Computed values

We ran revPBE on B3PAsSb (space group P3m1) and found that its calculated min. direct gap is 1.373 eV.
We ran PW91 on t-zirconium dioxide and found that its calculated min. direct gap is 4.162 eV. Experimentally, ZrO2 (tetragonal, P42/nmc) has a smallest direct gap of 5.87 eV (film, nanostructure, 5 nm layers in Al2O3 nanolaminate, Al2O3 absorption subtracted, optical transmission and reflection).
When OsGe (space group P213) (+1.6% biaxial strain in the (111) plane, other dimensions held) is calculated with HSE06@PBE, the calculated min. direct gap is 0.839 eV.
When lithium fluoride (at 6 GPa) is calculated with GW (G0W0 from PBE), the calculated min. direct gap is 14.29 eV. Experiment gives LiF (NaCl structure, Fm-3m) at ambient pressure a band gap of 13.6 eV.
When AlB5N6 (space group Amm2) is calculated with PBE0@PBE, the calculated min. direct gap is 5.160 eV.
When SiCl3 (space group C2/m) is calculated with r2SCAN+D3(BJ), the calculated min. direct gap is 5.494 eV.
We ran r2SCAN meta-GGA on ScF3 (space group Pm-3m) and found that its calculated min. direct gap is 7.481 eV.
We ran HSE06@PBE on SiO2 (space group Fddd) and found that its calculated min. direct gap is 7.455 eV. In the lab, SiO2 (P42/mnm) shows an optical gap of 8.75 eV (single crystal, 290 K, optical absorption threshold).
When ScCu2InS4 (space group I-4) (+0.75% biaxial strain in the (100) plane) is calculated with DFT (PBEsol), the calculated min. direct gap is 1.196 eV.
We ran DFT (PBE) on monoclinic gallium(III) oxide (+2% biaxial strain in the (001) plane) and found that its calculated min. direct gap is 1.678 eV. Experiment gives unstrained Ga2O3 (β, C2/m) a smallest direct gap of 4.9 eV (ARPES).
When inverse perovskite lithium barium fluoride (+4.5% shear strain between [110] and [001]) is calculated with GW (G0W0 from PBE), the calculated min. direct gap is 9.753 eV. In experiments on unstrained LiBaF3 (Pm-3m), the optical gap is 10.08 eV (single crystal, VUV absorption edge).
We ran HSE06 hybrid DFT on half-Heusler SnPtTi (+3% biaxial strain in the (001) plane) and found that its calculated min. direct gap is 1.933 eV.
When Be2Zn3S3Se2 (space group R3m) is calculated with DFT (PBEsol), the calculated min. direct gap is 2.007 eV.
When ordered Ca0.5Sr0.5SnO3 (space group P4/mmm) is calculated with r2SCAN meta-GGA, the calculated min. direct gap is 2.376 eV.
When ordered In0.4Ga0.6Sb (space group C2) is calculated with HSE06 hybrid DFT, the calculated min. direct gap is 0.228 eV. In experiments on In0.4Ga0.6Sb (alloy, F-43m), the band gap is 0.4 eV (polycrystal, 300 K, electrical and optical).
When Ta2LiAgO6 (space group Cmmm) (at 6 GPa) is calculated with GW (G0W0 from PBE), the calculated min. direct gap is 2.795 eV.